How well do first-principles methods describe La3NbO7 (Pnma)?

Poisson's ratio: measured: 0.267 (polycrystal, 97.3% dense, ultrasonic pulse-echo) | calculated: HSE06 hybrid DFT 0.268; DFT (PBEsol) 0.273; r2SCAN meta-GGA 0.27; MACE-MPA-0+D3(BJ) (machine-learned potential) 0.271
Volume: measured: 14.94 Å³/atom (diffraction) | calculated: MACE-MPA-0+D3(BJ) (machine-learned potential) 15.07 Å³/atom; MACE-MPA-0 (machine-learned potential) 15.46 Å³/atom; r2SCAN meta-GGA 15.14 Å³/atom; r²SCAN+D3(BJ)-ATM 15.01 Å³/atom; HSEsol 14.7 Å³/atom; DFT (PBEsol) 14.79 Å³/atom; PET-OMat-S (machine-learned potential) 15.49 Å³/atom; HSE06 hybrid DFT 15.12 Å³/atom